DFT results

CdCuO₂ (P2₁/m) was studied in GGA-PBEsol, where its ΔHf equals -0.74 eV/atom. CsLiMnO3 (Cmcm) was studied in PBE+U, where its net magnetization equals 0.00 μB per atom. Within HSE06@PBE, MgCd₂S₃ (P6₃mc) (-1% biaxial strain in the (10-10) plane) is found to have a calculated minimum direct band gap of 2.502 eV. Within r²SCAN, Sr₃HfTi₂O₉ (P4/mmm) (+1.2% uniaxial strain along [001]) is found to have a hole effective mass (harmonic mean over directions) of 1.434 m₀, an E_strained − E_unstrained of 1.631 meV atom⁻¹ and a σ_uniaxial (tensile > 0) of 3.642 GPa. A two-dimensional structure of Ge₂SSe₃ was studied in GGA-PBE, where its E_vac − EF equals 5.66 eV. Within GGA-PBEsol, ZrTiC₂ (R3̄m) is found to have a ΔHf of -0.87 eV/atom. Cd₂Sn₂AsP₃ (Pc) was studied in PET-OMAD-S (machine-learned potential), where its G_VRH equals 26.55 GPa, its Young's modulus E in the Hill approximation equals 69.23 GPa, its maximum phonon frequency at Γ (simulation cell) equals 340.4 cm⁻¹, its relative energy E_rel (reference: C2 ordering) equals 24.97 meV atom⁻¹, its Poisson's ratio from the Hill-averaged bulk and shear moduli equals 0.304 and its longitudinal acoustic velocity (polycrystalline average) equals 4.313 km s⁻¹. Within DFT-LDA, CaMoS2Cl (I-4m2) is found to have a mean atomic volume of 22.8 Å³/atom. Within GGA-PBE, Cu₃Ni₅ (I4/mmm) is found to have a net magnetization of 0.23 μB per atom. Ba3SrTa2O9 (P-3m1) was studied in GGA-PBEsol, where its mean atomic volume equals 15.4 Å³/atom. As measured, Ba3SrTa2O9 (P63/mmc) has a volume of 16.34 Å³/atom (diffraction). Within PBE+D3(BJ), Au2BrI (Amm2) (+1% biaxial strain in the (010) plane) is found to have an electronic density of states at the Fermi level N(EF) of 0.084 states/eV per atom, an E_strained − E_unstrained of 1.891 meV atom⁻¹ and a mean in-plane stress σ∥ (positive = tensile) of 1.040 GPa. lanthanum oxytelluride (I4/mmm) was studied in GGA-PBE, where its cell parameter a equals 4.136 angstrom, its c lattice constant equals 13.19 angstrom, its volumetric mass density equals 6.436 g/cm^3, its avg. NN distance rNN equals 2.632 angstrom, its shortest Te–neighbor distance in the first coordination shell equals 3.601 angstrom and its distance from Te to its farthest first-shell neighbor equals 4.496 angstrom. In experiments on it, a = 4.113, c = 13.08 Å (diffraction). GeSn₃O₈ (P312) was studied in GGA-PBEsol, where its mean atomic volume equals 22.1 Å³/atom. Within rev-vdW-DF2, WMoTe₄ (P6̄m2) (remark: doubtful) is found to have a hole effective mass (harmonic mean over directions) of 1.285 m₀. Within HSE06@PBE, Cd8S5Se3 (P3m1) is found to have a calculated minimum direct band gap of 1.559 eV. Within SevenNet-0 (machine-learned potential), TiCoZn2 (P4/mmm) is found to have a mean atomic volume of 13.4 Å³/atom. Within DFT-LDA, SmTe (Fm-3m) is found to have a density of states within about 0.2 eV of the Fermi energy of 5.014 states/eV per atom, a Fermi-surface average of vF of 0.451 10⁵ m/s, a spin polarization near the Fermi level of 96.59 % and a maximum local spin moment of 5.541 μ_B. half-Heusler ZrCoBi (+4.5% biaxial strain in the (110) plane, other dimensions held) was studied in GGA-PBE (remark: doubtful), where its conduction-band effective mass equals 1.85 m₀. HfAlC₂ (P4/mmm) was studied in GGA-PBE, where its mean atomic volume equals 11.6 Å³/atom. Within DFT-LDA, SbFeO₃ (R3c) (spins alternating (0001) planes) (remark: doubtful) is found to have an energy relative to the ferromagnetically initialized state of -114.5 meV per Fe atom. rutile VO2 (P42/mnm) (at 2.5 GPa) was studied in PET-OMAD-S (machine-learned potential), where its mean atomic volume equals 9.4 Å³/atom. Experimentally, VO2 (P42/mnm) at ambient pressure has a volume of 9.77 Å³/atom (diffraction). Within MACE-MPA-0 (machine-learned potential), BVO₄ (Cmmm) (at 15 GPa) (remark: doubtful: it relaxed to a cell whose proportions differ from the given one's by over 8%) is found to have a mean atomic volume of 8.2 Å³/atom. Within GGA-PBE, TaNbAl₆ (Cmmm) (remark: doubtful: it includes the strain energy of another functional's geometry) is found to have a ΔHf of -0.37 eV/atom. Re₂Pb (I4/mmm) was studied in SCAN, where its density of states within about 0.2 eV of the Fermi energy equals 0.642 states/eV per atom and its Fermi-surface average of vF equals 4.778 10⁵ m/s.